First-principles data

[LDA] Nb2CN (R-3m): lattice constant a = 3.109 Å, lattice constant c = 30.42 Å, density = 8.287 g/cm³, mean distance to the nearest neighbour = 2.188 Å, shortest distance from Nb to its first shell of neighbours = 2.181 Å, longest distance from Nb to its first shell of neighbours = 2.211 Å
[GGA-PBE] elpasolite (AlNaK₂F₆), ε_biax = -0.75% in the (111) plane: lattice constant a = 8.232 Å, density = 2.884 g/cm³, mean distance to the nearest neighbour = 2.095 Å, shortest distance from F to its first shell of neighbours = 1.837 Å, longest distance from F to its first shell of neighbours = 1.837 Å, strain normal to the (111) plane = 0.517 %; vs experiment: unstrained AlNaK2F6 (cubic elpasolite, Fm-3m): a = 8.122 Å; unstrained AlNaK2F6 (elpasolite, Fm-3m): density = 3.002 g/cm³ (calculated from X-ray cell)
[GGA-PBE] fluorite-type Al₂Pt (Fm3̄m): lattice constant a = 5.944 Å, density = 7.875 g/cm³, mean distance to the nearest neighbour = 2.574 Å; vs experiment: a = 5.922 Å (cubic), density = 7.963 g/cm³ (X-ray)
[r²SCAN] Al₅B₂N₇ (R3m): lattice constant a = 2.964 Å, lattice constant c = 50.63 Å, density = 3.291 g/cm³, mean distance to the nearest neighbour = 1.744 Å
[r²SCAN] V₃Ti₂HfN₆ (C2/m), uniaxial strain ε = -1% along [001]: lattice constant a = 9.818 Å, lattice constant b = 3.008 Å, lattice constant c = 8.404 Å, density = 7.515 g/cm³, mean distance to the nearest neighbour = 2.051 Å, shortest distance from Ti to its first shell of neighbours = 2.051 Å
[PBE+D3(BJ)] Te2As2S (C2/m): lattice constant a = 13.34 Å, lattice constant b = 3.867 Å, lattice constant c = 9.633 Å, density = 5.888 g/cm³, mean distance to the nearest neighbour = 2.626 Å, β of the conventional cell = 97.16 °
[GGA-PBEsol] TiSiC₂ (P6₃mc), ε_biax = -1% in the (0001) plane: lattice constant a = 3.189 Å, lattice constant c = 10.39 Å, density = 3.627 g/cm³, mean distance to the nearest neighbour = 1.909 Å, shortest distance from Ti to its first shell of neighbours = 1.963 Å, longest distance from Ti to its first shell of neighbours = 2.103 Å
[PBE+U] Co₂TbNdO₆ (Pmc2₁): lattice constant a = 7.671 Å, lattice constant b = 5.281 Å, lattice constant c = 5.602 Å
[GGA-PBEsol] NbYBe₂Si₂ (P3̄m1), ε_biax = +2% in the (0001) plane: lattice constant a = 3.797 Å, lattice constant c = 7.215 Å, density = 4.718 g/cm³, mean distance to the nearest neighbour = 2.399 Å, shortest distance from Y to its first shell of neighbours = 2.923 Å, longest distance from Y to its first shell of neighbours = 2.997 Å
[GGA-PBE] ZrTiCr4 (P-3m1): lattice constant a = 4.989 Å, lattice constant c = 7.958 Å
[GGA-PBE] TiFe₂O₅ (Cmc2₁), uniaxial strain ε = -3% along [100]: lattice constant a = 3.626 Å, lattice constant b = 10.14 Å, lattice constant c = 10.13 Å, density = 4.272 g/cm³, mean distance to the nearest neighbour = 1.916 Å, shortest distance from Ti to its first shell of neighbours = 1.893 Å; vs experiment: unstrained TiFe2O5 (pseudobrookite, Cmcm): density = 4.39 g/cm³ (calculated from unit cell, X-ray)
[PBE+U] spinel Ni₂CoO₄ (Fd3̄m): lattice constant a = 8.267 Å
[GGA-PBEsol] ordered VW₀.₅Mo₀.₅ (Fm3̄m): lattice constant a = 6.082 Å, density = 11.27 g/cm³, mean distance to the nearest neighbour = 2.633 Å
[GGA-PBE] RuNi (R-3m), +2% biaxial strain in the (0001) plane: lattice constant a = 2.672 Å, lattice constant c = 12.47 Å, density = 10.32 g/cm³, mean distance to the nearest neighbour = 2.588 Å, shortest distance from Ru to its first shell of neighbours = 2.588 Å, longest distance from Ru to its first shell of neighbours = 2.672 Å
[PBE+U] V₂NaF₇ (Cmmm): lattice constant a = 6.400 Å, lattice constant b = 10.19 Å, lattice constant c = 3.976 Å
[r²SCAN] Zn₅S₃SeTe (Imm2), ε_biax = -1.5% in the (001) plane: lattice constant a = 3.908 Å, lattice constant b = 3.909 Å, lattice constant c = 28.20 Å, density = 4.854 g/cm³, mean distance to the nearest neighbour = 2.389 Å, shortest distance from S to its first shell of neighbours = 2.348 Å
[GGA-PBEsol] 3R-InCuO₂, ε_biax = +2.25% in the (112̄0) plane: lattice constant a = 3.347 Å, lattice constant c = 17.65 Å, density = 6.261 g/cm³, mean distance to the nearest neighbour = 1.933 Å, shortest distance from In to its first shell of neighbours = 2.189 Å, longest distance from In to its first shell of neighbours = 2.229 Å; vs experiment: unstrained InCuO2 (3-layer polytype, R-3m): a = 3.29, c = 17.39 Å (powder)
[GGA-PBE] RbCs₂Cl₃ (I4/mmm): lattice constant a = 4.930 Å, lattice constant c = 20.85 Å, density = 3.000 g/cm³, mean distance to the nearest neighbour = 3.419 Å
[LDA] 24R-SiC, ε_biax = +1.2% in the (0001) plane: lattice constant a = 3.104 Å, lattice constant c = 60.03 Å, density = 3.190 g/cm³, mean distance to the nearest neighbour = 1.884 Å, shortest distance from C to its first shell of neighbours = 1.883 Å, longest distance from C to its first shell of neighbours = 1.897 Å; vs experiment: unstrained SiC (27R, R3m): a = 3.08, c = 68 Å; unstrained SiC (phase not stated): density = 3.21 g/cm³ (platelets)
[rev-vdW-DF2] SnO (Pmn2₁): lattice constant a = 3.365 Å, lattice constant b = 5.861 Å, lattice constant c = 3.859 Å, density = 5.877 g/cm³, mean distance to the nearest neighbour = 2.149 Å; vs experiment: SnO (tP4, P4/nmm): density = 6.45 g/cm³
[PBE+U] brownmillerite GaMnSr₂O₅: lattice constant a = 16.11 Å, lattice constant b = 5.680 Å, lattice constant c = 5.483 Å; vs experiment: a = 16.197, b = 5.526, c = 5.386 Å (diffraction, on the paper's own axes)
[GGA-PBEsol] YSc6N7 (R-3m), -1% biaxial strain in the (0001) plane: lattice constant a = 3.171 Å, lattice constant c = 55.18 Å, density = 4.736 g/cm³, mean distance to the nearest neighbour = 2.246 Å, shortest distance from Y to its first shell of neighbours = 2.341 Å, longest distance from Y to its first shell of neighbours = 2.341 Å
[GGA-PBE] Co₂TmGe₃ (Pbcm): lattice constant a = 12.11 Å, lattice constant b = 5.659 Å, lattice constant c = 5.530 Å
[r²SCAN] HgSnSe₂ (P4/mmm), at a pressure of 1.5 GPa: lattice constant a = 4.118 Å, lattice constant c = 5.822 Å, density = 8.028 g/cm³, mean distance to the nearest neighbour = 2.911 Å, mean distance from the Sn site to its 6 nearest neighbours = 2.911 Å
[r²SCAN] NiPdGeSi (Pm), at a pressure of 3 GPa: lattice constant a = 5.445 Å, lattice constant b = 3.411 Å, lattice constant c = 11.88 Å, density = 8.001 g/cm³, mean distance to the nearest neighbour = 2.353 Å, shortest distance from Ge to its first shell of neighbours = 2.353 Å
[GGA-PBE] GaInPAs (R3m), ε_biax = +1.5% in the (0001) plane: lattice constant a = 4.203 Å, lattice constant c = 20.13 Å, density = 4.697 g/cm³, mean distance to the nearest neighbour = 2.474 Å, shortest distance from P to its first shell of neighbours = 2.385 Å, longest distance from P to its first shell of neighbours = 2.578 Å
[PBE+D3(BJ)] trigonal Se (P3₂21), uniaxial strain ε = +2% along [0001]: lattice constant a = 3.996 Å, lattice constant c = 5.236 Å, density = 5.433 g/cm³, mean distance to the nearest neighbour = 2.454 Å, shortest distance from Se to its first shell of neighbours = 2.454 Å, longest distance from Se to its first shell of neighbours = 2.454 Å; vs experiment: unstrained Se (grey, P3121): density = 4810 kg/m³; unstrained Se (hexagonal (hP3), P3121): a = 4.366, c = 4.959 Å
[PBE+D3(BJ)] Ta₂MoWS₈ (P3m1): lattice constant a = 3.227 Å, lattice constant c = 24.05 Å, density = 6.874 g/cm³, mean distance to the nearest neighbour = 2.434 Å, shortest distance from Ta to its first shell of neighbours = 2.448 Å, longest distance from Ta to its first shell of neighbours = 2.452 Å
[GGA-PBEsol] Cd₃SeTe₂ (I4̄m2), ε_biax = +0.8% in the (001) plane: lattice constant a = 4.543 Å, lattice constant c = 18.77 Å, density = 5.756 g/cm³, mean distance to the nearest neighbour = 2.738 Å, shortest distance from Se to its first shell of neighbours = 2.675 Å, longest distance from Se to its first shell of neighbours = 2.675 Å
[GGA-PBE] InSc₂YN₄ (P4mm), at a pressure of 5 GPa: lattice constant a = 3.274 Å, lattice constant c = 9.288 Å, density = 5.833 g/cm³, mean distance to the nearest neighbour = 2.228 Å, shortest distance from Y to its first shell of neighbours = 2.320 Å, longest distance from Y to its first shell of neighbours = 2.419 Å
[GGA-PBEsol] HfSiC₂ (P6₃mc): lattice constant a = 3.344 Å, lattice constant c = 10.72 Å, density = 7.378 g/cm³, mean distance to the nearest neighbour = 1.945 Å, shortest distance from Si to its first shell of neighbours = 1.853 Å, longest distance from Si to its first shell of neighbours = 2.000 Å
[GGA-PBEsol] W3MoO12 (P4): lattice constant a = 5.239 Å, lattice constant c = 7.882 Å, density = 6.443 g/cm³, mean distance to the nearest neighbour = 1.827 Å